Simulation summary

r2SCAN meta-GGA run on CuNiGe3O8 (Cm), -0.75% biaxial strain in the (100) plane (remark: without LO-TO splitting) finished: top optical phonon = 754 cm-1
HISS run on cubic TaNiCu4 (F-43m), on the lattice of TaPtCu4 (remark: without LO-TO splitting) finished: top optical phonon = 382 cm-1
r2SCAN meta-GGA run on CaAg3Ga (I4mm) (remark: without LO-TO splitting) finished: top optical phonon = 205 cm-1
HSE06 hybrid DFT run on cubic Cs2KAuF6 (Fm-3m), on the lattice of Cs2KCuF6 (remark: doubtful: the cells may be in different spin or electronic states, so their differences needn't come from the stated change; without LO-TO splitting) finished: top optical phonon = 518 cm-1
optB88-vdW run on 3R-niobium diselenide (remark: without LO-TO splitting) finished: top optical phonon = 271 cm-1
r2SCAN meta-GGA run on orthorhombic ordered Mn2Ga0.5Al0.5 (Cmmm) (remark: without LO-TO splitting) finished: top optical phonon = 370 cm-1
DFT-LDA run on monoclinic Li2AlIrO4 (P2/m) (remark: without LO-TO splitting) finished: top optical phonon = 625 cm-1
r2SCAN meta-GGA run on MgZrIrMn (F-43m) (remark: without LO-TO splitting) finished: top optical phonon = 293 cm-1
r2SCAN meta-GGA run on rhombohedral BTO (R3m) (remark: without LO-TO splitting) finished: top optical phonon = 543 cm-1; vs observed: highest zone-centre phonon 522 cm⁻¹ (single crystal, Raman scattering)
r2SCAN meta-GGA run on wurtzite magnesium telluride (P63mc), +1.5% biaxial strain in the (0001) plane, other dimensions held (remark: without LO-TO splitting) finished: top optical phonon = 258 cm-1
PET-OMAD-S (machine-learned potential) run on trigonal Na2CdSe2 (P3m1) (remark: without LO-TO splitting) finished: top optical phonon = 246 cm-1
r2SCAN+D3(BJ) run on rhombohedral ordered InSe0.75S0.25 (R3m), +2% biaxial strain in the (0001) plane, other dimensions held (remark: without LO-TO splitting) finished: top optical phonon = 253 cm-1